DFT results

With HSE06 hybrid DFT, we obtain for an atomically thin sheet of boron nitride [P-6m2] (1L) an ionisation energy of 6.6 eV.
Calculations on the (111) surface of Cs2TeI6 [Fm-3m] (13.4 Å film) with r2SCAN meta-GGA yield an ionisation energy of 6.0 eV.
With r2SCAN+rVV10, we obtain for the (11-20) surface of Pb2SSe [R-3m] (8.6 Å film) an ionisation energy of 4.9 eV.
With HSE06+D3(BJ)-ATM, we obtain for the (001) surface of baddeleyite-type TiO2 [P21/c] (7.5 Å film) an ionisation energy of 8.7 eV. In experiments on TiO2 (P42/mnm), the ionisation energy is 7.36 eV (single crystal, (001) face, photoelectron spectroscopy).
With GGA-PBE, we obtain for a (100)-oriented surface of tetragonal zirconium oxide sulfide (19.9 Å thick film) an ionisation energy of 5.9 eV.
With GGA-PBE, we obtain for a (11-20)-oriented surface of copper indium selenide [R3m] (8.2 Å thick film) an ionisation energy of 4.8 eV. Experimentally, CuInSe2 (I-42d) has an ionisation energy of 5.65 eV (single crystal, (011) face, photoelectron spectroscopy).
Calculations on a (100)-oriented surface of ordered AlP0.2As0.8 [I-4m2] (8.0 Å thick film) with MS2 yield an ionisation energy of 5.7 eV.
Calculations on a sheet of YInSSe2 with GGA-PBEsol (remark: doubtful) yield an ionisation energy of 6.9 eV.
Calculations on a (11-20)-oriented surface of NaSbSeTe [R3m] (10.6 Å thick film) with HSE06@PBE yield an ionisation energy of 4.8 eV.
Calculations on a (010)-oriented surface of In2GaP2As [Imm2] (4.2 Å thick film) with PBE+D3(BJ) yield an ionisation energy of 5.1 eV.
Calculations on the (010) surface of Cd2SiO4 [Pbam] (14.6 Å film) with r2SCAN meta-GGA yield an ionisation energy of 5.3 eV.
With HSE06@PBE, we obtain for a sheet of Sb2S3 [Pnma] (3 layers) (remark: doubtful: the step to a band edge, which was taken from another method's bands, may not hold here) an ionisation energy of 5.7 eV.
Calculations on the (11-20) surface of ferroelectric LiNbO3 [R3c] (10.3 Å film) with revTPSS yield an ionisation energy of 6.9 eV.
Calculations on a (100)-oriented surface of ordered In0.8Ga0.2Bi [I-4m2] (7.2 Å thick film) with WC yield an ionisation energy of 4.1 eV.
Calculations on the (110) surface of ZnTe [F-43m] (6.4 Å film) with GGA-PBEsol yield an ionisation energy of 5.2 eV. In the lab, it shows an ionisation energy of 5.76 eV ((110) face).
With BLYP, we obtain for a (110)-oriented surface of beta-gallium mononitride (9.7 Å thick film) an ionisation energy of 5.6 eV. Experiment gives GaN (P63mc) an ionisation energy of 7.5 eV (p-type; sum of electron affinity and band gap).